{"formula": "WMo4C5", "sg": "Amm2", "xc": "DFT (PBEsol)", "V/N [A^3/atom]": 10.2}
{"formula": "Cr3GaP", "sg": "P-421m", "xc": "r²SCAN+rVV10", "density of states within about 0.2 eV of the Fermi energy [states/eV per atom]": 0.322}
{"formula": "TiAl3C3", "sg": "P63/mmc", "case": "-2% biaxial strain in the (0001) plane", "xc": "DFT (PBE)", "V/N [A^3/atom]": 10.8}
{"formula": "TiSiC2", "sg": "P63mc", "case": "(0001) in-plane biaxial strain of +3%", "xc": "DFT-LDA", "remark": "without LO-TO splitting", "highest phonon wavenumber at q = 0 (without LO–TO splitting) [cm⁻¹]": 791}
{"formula": "B20 CoSi", "sg": "P213", "xc": "DFT (PBEsol)", "V/N [A^3/atom]": 10.6}
{"formula": "Sb2Se2Te", "sg": "R3m", "case": "(0001) in-plane biaxial strain of -2%", "xc": "PBE+D3(BJ)", "lowest Γ-point phonon frequency excluding acoustic modes (imaginary reported as negative) [cm⁻¹]": 51.60}
{"formula": "YSc3In2N6", "sg": "Cm", "xc": "WC", "calculated Eg^dir [eV]": 0.947}
{"formula": "Ba3ZrSn2O9", "sg": "P4/mmm", "case": "uniaxial [001] strain of -0.5%", "xc": "DFT (PBEsol)", "avg. transverse strain εT [%]": 0.114}
{"formula": "NaCl-type CdTe", "xc": "DFT (r2SCAN)", "V/N [A^3/atom]": 28.0, "lab value": "CdTe (F-43m): volume = 34.01 Å³/atom (diffraction)"}
{"formula": "Lu4Ti3O12", "sg": "R-3", "case": "-2% biaxial strain in the (0001) plane", "xc": "DFT (r2SCAN)", "lattice parameter a [Å]": 5.273, "length of lattice vector c [Å]": 25.93, "crystallographic density Dx [g/cc]": 8.263, "average nearest-neighbor distance ⟨dNN⟩ [Å]": 1.976, "minimum distance from Ti to its nearest neighbors [Å]": 1.910, "longest center-to-vertex distance in the Ti coordination polyhedron [Å]": 1.993}
{"formula": "hexagonal Na3Sb", "sg": "P63/mmc", "case": "+1.5% biaxial strain in the (0001) plane, other dimensions held", "xc": "DFT (PBEsol)", "lowest Γ-point phonon frequency excluding acoustic modes (imaginary reported as negative) [cm⁻¹]": 45.36}
{"formula": "CaPbSn2O6", "sg": "P4/mmm", "xc": "DFT (PBEsol)", "remark": "doubtful", "direction-averaged hole mass mh (harmonic mean) [mₑ]": 1.186}
{"formula": "NaLaTi2O6", "sg": "Imm2", "xc": "PBE+U", "remark": "doubtful: it includes the strain energy of another functional's geometry", "energy difference ΔE with respect to the P4/mmm phase [meV atom⁻¹]": 12.03}
{"formula": "SnMgSSe", "sg": "Pmm2", "case": "on the lattice of PbMgSSe", "xc": "DFT (r2SCAN)", "average nearest-neighbor distance ⟨dNN⟩ [Å]": 2.610, "mean bond length between the Sn site and its 4 nearest neighbours [Å]": 2.870}
{"formula": "TaWC2", "sg": "P4/mmm", "case": "(001) in-plane biaxial strain of -1.2%", "xc": "DFT (PBEsol)", "lattice parameter a [Å]": 3.073, "length of lattice vector c [Å]": 4.404, "crystallographic density Dx [g/cc]": 15.52, "average nearest-neighbor distance ⟨dNN⟩ [Å]": 2.173, "minimum distance from W to its nearest neighbors [Å]": 2.173, "longest center-to-vertex distance in the W coordination polyhedron [Å]": 2.202}
{"formula": "bcc Nb", "xc": "DFT (PBE)", "average nearest-neighbor distance ⟨dNN⟩ [Å]": 2.864, "lattice parameter a [Å]": 3.307, "mean bond length between the Nb site and its 8 nearest neighbours [Å]": 2.864, "lab value": "a = 3.299 Å (XRD)"}
{"formula": "Pb3Cd3STe5", "sg": "Pmmm", "xc": "SevenNet-0 (machine-learned potential)", "lowest Γ-point phonon frequency excluding acoustic modes (imaginary reported as negative) [cm⁻¹]": -112.5}
{"formula": "AuGaO2", "sg": "R3m", "xc": "rev-vdW-DF2", "remark": "doubtful", "density of states within about 0.2 eV of the Fermi energy [states/eV per atom]": 0.311}
{"formula": "TaMo", "sg": "Cmmm", "case": "constrained to the WMo lattice", "xc": "DFT (PBE)", "density of states within about 0.2 eV of the Fermi energy [states/eV per atom]": 0.649, "average vF [10⁵ m/s]": 7.128}
{"formula": "CdCl2", "sg": "P-4m2", "xc": "PBE+D3(BJ)", "remark": "doubtful", "length of lattice vector c [Å]": 5.245}
{"formula": "Cs2SrV4O12", "sg": "P4/mmm", "xc": "DFT (r2SCAN)", "calculated band gap Eg [eV]": 2.96}
{"formula": "Mn2CoFe", "sg": "P4/mmm", "xc": "MEAM (force field)", "V/N [A^3/atom]": 11.7}
{"formula": "PbSnGeTe4", "case": "nanosheet", "xc": "DFT (PBEsol)", "remark": "doubtful: the average over energy may be far from the value at the Fermi level itself, and can even change the other way", "density of states within about 0.2 eV of the Fermi energy [states/eV per atom]": 0.514}
{"formula": "KLaTi2O6", "sg": "Amm2", "xc": "RPBE", "remark": "doubtful", "direction-averaged hole mass mh (harmonic mean) [mₑ]": 1.267}
{"formula": "Sn3S2Se", "sg": "P-3m1", "xc": "MACE-MPA-0 (machine-learned potential)", "remark": "without LO-TO splitting", "highest phonon wavenumber at q = 0 (without LO–TO splitting) [cm⁻¹]": 228}
{"formula": "ZrSnS4", "case": "sheet", "xc": "DFT (PBEsol)", "remark": "doubtful: the gap is so narrow that the bands may be inverted", "electron band mass [mₑ]": 0.38}
{"formula": "PbZrO3", "sg": "Amm2", "case": "(001) in-plane biaxial strain of -3%", "xc": "DFT (PBE)", "electron band mass [mₑ]": 0.37}
{"formula": "MoTiN2", "sg": "C2", "xc": "MS2", "remark": "doubtful: it includes the strain energy of another functional's geometry", "formation energy per atom [eV atom⁻¹]": -1.03}
{"formula": "LaMn2Si2", "sg": "I4/mmm", "case": "uniaxial [110] strain of +4.5%", "xc": "MACE-MPA-0 (machine-learned potential)", "strain energy [meV atom⁻¹]": 14.22, "longitudinal stress in uniaxial tension (+) or compression (−) [GPa]": 5.478}
{"formula": "ZrRuC", "sg": "P-62m", "xc": "PET-OMat-S (machine-learned potential)", "c44 [GPa]": 136.5}
{"formula": "InGaAlP3", "sg": "P3m1", "case": "(0001) in-plane biaxial strain of +3%", "xc": "PET-OMat-S (machine-learned potential)", "V/N [A^3/atom]": 23.7}
{"formula": "ScInN2", "sg": "P3m1", "xc": "LDA (VWN)", "remark": "doubtful", "direction-averaged hole mass mh (harmonic mean) [mₑ]": 0.606}